When SnS (Pnma) is measured, the volume is 24.19 Å³/atom (diffraction). GGA-PBEsol gives SnS (Pnma) a cell volume per atom of 23.5 Å³/atom.